With PBE, we obtain for Sn2Ge2SSe3 (R-3m) an arithmetic mean of the Voigt and Reuss shear moduli of 36.11 GPa, a VRH Young's modulus of 88.60 GPa, an elastic stiffness constant C11 of 97.31 GPa, an elastic stiffness constant C12 of 25.02 GPa, an elastic stiffness constant C13 of 38.28 GPa and an elastic stiffness constant C33 of 88.92 GPa.
Calculations on Ti4VCrC4 (C2/m) (-2.4% biaxial strain in the (001) plane) with SevenNet-0 (machine-learned potential) yield a strain energy of 15.83 meV per atom and a half-trace of the in-plane stress tensor (compression negative) of -9.373 GPa.
With PBE0@PBE, we obtain for BaLi2SnSe4 (P-42c) a theoretical energy gap of 2.19 eV. As measured, BaLi2SnSe4 (tetragonal, I-42m) has a band gap of 2.18 eV.
Calculations on defect chalcopyrite CdIn2Se4 (I-4) with PET-MAD-S 1.6+D3(BJ) (machine-learned potential) yield an average volume per atom of 28.5 Å^3/atom.
With SCAN, we obtain for 4H-SiC (P63mc) (biaxially strained by +1% in the (10-10) plane) an average volume per atom of 10.5 Å^3/atom. In experiments on unstrained SiC (R3m), the volume is 10.33 Å³/atom (diffraction).
With PBEsol, we obtain for Ga3AlO6 (R3) a minimum optical phonon frequency ω_min at the Γ point (imaginary modes negative) of 165.2 cm⁻¹, a direction-averaged optical dielectric constant of 4.061, a directionally averaged long-wavelength refractive index of 2.015 and an extraordinary minus ordinary refractive index of -0.027.
With PBEsol, we obtain for Mn2AuZn (P4/mmm) a DOS within ~0.4 eV of E_F of 0.609 states/eV per atom and a largest local spin magnetic moment μ_spin of 3.489 μ_B.
With LAK, we obtain for BaSr2Ti3O9 (P4/mmm) ([110] axis strained by +3%, remaining dimensions unchanged) a m_h* (harmonic average over directions) of 1.229 m0.